DFT results

Compound	Symmetry	Case	observed	Method	Remark	Result
Ca2Mg3Pd2	C2/m	-	-	PET-OMat-S (machine-learned potential)	-	bulk modulus B<sub>0</sub> 44 GPa
AlB3N3Sb	Cm	-	-	GGA-PBEsol	-	average volume per atom 12.3 Å^3/atom
InSiS<sub>3</sub>	P-31m, #162	(0001)-plane biaxial strain: +1%	-	DD-r²SCANH	-	calculated E<sub>g</sub> (direct) 3.291 eV
TiGeO<sub>4</sub>	I-4m2, #119	(001)-plane biaxial strain: -1%	-	r²SCAN	-	average volume per atom 10.9 Å^3/atom
PbTlI<sub>3</sub>	R-3, #148	-	-	HSE	-	θ<sub>D</sub> from the mean sound velocity 68.97 K
AlFeMn	P4/nmm, #129	-	-	PET-OMat-S (machine-learned potential)	without LO-TO splitting	highest phonon wavenumber at q = 0 (without LO–TO splitting) 347 cm-1
CrHf<sub>2</sub>N	R-3m, #166	-	-	HSE	-	average volume per atom 16.4 Å^3/atom
Fe<sub>2</sub>CeP<sub>2</sub>	I4/mmm, #139	-	-	GGA-PBEsol	-	calculated band gap E<sub>g</sub> 0.00 eV
ScNaTe<sub>2</sub>	R-3m, #166	-	-	OFR2	-	hole conductivity effective mass (directional harmonic mean) 0.300 m_0
AlNbTiC	P6<sub>3</sub>mc, #186	-	AlNbTiC (P63/mmc): resistivity = 78 μΩ cm (300 K)	r²SCAN	-	electrical resistivity at 300 K 18.7 μΩ cm
NiRuSrSi<sub>2</sub>	I-4m2, #119	-	-	r²SCAN	-	ρ<sub>ph</sub>(300 K) in the ab plane 22.35 μΩ cm; ρ<sub>c</sub> (phonon-limited, 300 K) 18.21 μΩ cm; electron-phonon coupling strength λ 0.277; electron mean free path (EMFP) at 300 K 9.728 nm
Pb6Se5	C2/m	-	-	r²SCAN	-	mean density of states in a window of roughly ±0.4 eV centred on E<sub>F</sub> 0.175 states/eV per atom; largest normal-mode wavenumber at the simulation cell's Brillouin-zone center 142.6 cm-1
rock salt InP	-	-	InP (F-43m): volume = 25.03 Å³/atom (diffraction)	M06-SX	-	average volume per atom 20.3 Å^3/atom
ZnTiSc<sub>2</sub>	P4/mmm, #123	-	-	MACE-MPA-0 (machine-learned potential)	without LO-TO splitting	highest phonon wavenumber at q = 0 (without LO–TO splitting) 205 cm-1
Rh<sub>5</sub>Ti	Cmmm, #65	uniaxially strained by -2% along [001]	-	DFT-LDA	-	calculated band gap E<sub>g</sub> 0.00 eV
Hf<sub>2</sub>GeS<sub>4</sub>Se<sub>2</sub>	Cm, #8	-	-	N12	doubtful	⟨ε<sub>∞</sub>⟩ 10.35; directionally averaged long-wavelength refractive index 3.217
Zn<sub>4</sub>MgS<sub>4</sub>Te	P1, #1	-	-	DFT-LDA	-	hole conductivity effective mass (directional harmonic mean) 0.376 m_0; excess enthalpy over a mechanical mixture of I-4 Zn<sub>5</sub>S<sub>4</sub>Te and I-4 Mg<sub>5</sub>S<sub>4</sub>Te 12.45 meV per atom
Na3CrH6	R-3	-	-	GGA-PBEsol	-	m<sub>e</sub>* 0.96 m_0
NiCu2Sn2	P-6m2	+2.4% shear strain between [1-100] and [0001]	-	DFT-LDA	-	mean density of states in a window of roughly ±0.2 eV centred on E<sub>F</sub> 0.262 states/eV per atom; strain energy 1.569 meV per atom; τ 1.289 GPa
AgPt<sub>4</sub>La	F-43m, #216	-	-	optB88-vdW	-	mean density of states in a window of roughly ±0.2 eV centred on E<sub>F</sub> 0.767 states/eV per atom
Hf3N4	C2/m	-	Hf3N4 (I-43d): band gap = 2.05 eV (soft X-ray absorption and emission spectroscopy)	HSE	-	calculated E<sub>g</sub> (direct) 1.940 eV
AuRb<sub>3</sub>Br<sub>2</sub>	Immm, #71	-	-	MACE-MPA-0 (machine-learned potential)	-	average volume per atom 42.3 Å^3/atom
Rb2TiF4Cl2	C2/m	-	-	SevenNet-0 (machine-learned potential)	-	lowest zone-center optical phonon frequency (negative if imaginary) 41.27 cm-1
Pt<sub>3</sub>Ir	Pm-3m, #221	-	-	r²SCAN+rVV10	-	mean density of states in a window of roughly ±0.2 eV centred on E<sub>F</sub> 1.409 states/eV per atom; orientationally averaged unscreened plasma frequency 8.344 eV; orientation-averaged ρλ product 4.136 10⁻¹⁶ Ω m²
Sn<sub>2</sub>CaSrO<sub>6</sub>	Pmc2<sub>1</sub>, #26	using the SrCaPb<sub>2</sub>O<sub>6</sub> cell parameters	-	r²SCAN	-	total (electronic + ionic) dielectric constant 25.9
Cr<sub>2</sub>SrC<sub>2</sub>	I4/mmm, #139	-	-	DFT-LDA	-	total magnetic moment per atom 0.00 μ_B/atom
GeSi5C5Sn	P3m1	+0.8% biaxial strain in the (0001) plane	-	PET-MAD-S 1.6 (machine-learned potential)	-	average volume per atom 12.8 Å^3/atom
RhTi<sub>2</sub>C	P6<sub>3</sub>/mmc, #194	using the V<sub>2</sub>RhC cell parameters	-	AM05	-	mean density of states in a window of roughly ±0.2 eV centred on E<sub>F</sub> 0.461 states/eV per atom
AlZnRh<sub>2</sub>	Fm-3m, #225	uniaxially strained by +1% along [001]	-	HSE	-	average volume per atom 13.2 Å^3/atom
Al<sub>2</sub>GaN<sub>3</sub>	P-3m1, #164	uniaxially strained by -1% along [11-20]	Al2GaN3 (alloy, P63mc): band gap = 4.87 eV (film, optical transmittance and reflectance)	r²SCAN	-	calculated band gap E<sub>g</sub> 3.56 eV
PtRhIr<sub>2</sub>	I-4m2, #119	-	-	r²SCAN	-	mean density of states in a window of roughly ±0.2 eV centred on E<sub>F</sub> 1.014 states/eV per atom; mean Fermi velocity ⟨v<sub>F</sub>⟩ 4.881 10⁵ m/s; orientationally averaged unscreened plasma frequency 7.486 eV; Drude plasma frequency for light polarized in the basal plane 8.090 eV; ħω_p,c 6.101 eV; orientation-averaged ρλ product 5.135 10⁻¹⁶ Ω m²
Ti<sub>2</sub>N<sub>2</sub>O	I4/mmm, #139	-	-	v2-sregTM	doubtful	m<sub>e</sub>* 0.30 m_0